Calculated properties

orthorhombic CoInAl2 (Cmcm); r²SCAN-L; DOS within ~0.2 eV of EF 0.410 states/eV per atom
orthorhombic VWNi8 (Pmmm); SG4; DOS within ~0.2 eV of EF 1.440 states/eV per atom
Pb4SnS3Se2 (I4/mmm); N12 (remark: doubtful: the gap is so narrow that the bands may be inverted); mh* (harmonic average over directions) 0.134 m0
monoclinic Ca2GeS4 (P2_1/m), [001] axis strained uniaxially by -1.2%; HSE06; calculated Eg 3.31 eV
monoclinic Ir2Bi5O12 (C2/m); PBEsol; calculated Eg 0.00 eV
rhombohedral KScTe2 (R-3m); HSE06; volume 32.6 Å3/atom
tetragonal Ti5Te4 (I4/m); PBEsol; ρ_calc 5.987 g/cc; mean NN distance 2.715 angstrom; a 8.995 angstrom; c-axis length 5.141 angstrom; Te-site bond length averaged over the 6 nearest neighbours 2.769 angstrom; vs expt.: a = 10.164, c = 3.772 Å (diffraction)
orthorhombic ZrV2C (Cmcm); PBEsol; volume 12.5 Å3/atom
rhombohedral W4Cr9 (R-3m), (0001)-plane biaxial strain: -2.4%; HSE06; volume 12.3 Å3/atom
orthorhombic TiPtSi2 (Pmmm); r2SCAN; formation enthalpy -0.55 eV per atom
tetragonal Zr2Pt2GaBi (I-42d); r²SCAN+D3(BJ)-ATM; formation enthalpy -1.00 eV per atom
UIr2 (Fd-3m); HSE06 (remark: doubtful: it includes the strain energy of another functional's geometry); formation enthalpy -0.81 eV per atom
Pb2SnNb3O9 (Cmmm), +3.38% shear strain between [100] and [001]; LDA (VWN); DOS within ~0.4 eV of EF 0.363 states/eV per atom
RhC6N6H3 (P-31m); revTPSS; mh* (harmonic average over directions) 2.902 m0
hexagonal CaAuBi (P6_3/mmc), external pressure of 2 GPa; r²SCAN+D3(BJ)-ATM; volume 25.7 Å3/atom; vs expt.: CaAuBi (F-43m) at ambient pressure: volume 26.80 Å³/atom (diffraction)
cubic TiVFeCo (F-43m), (001)-plane biaxial strain: -1.6%; MACE-MPA-0 (machine-learned potential); E_strained − E_unstrained 2.618 meV per atom; direction-averaged in-plane stress σip (positive for tension) -2.050 GPa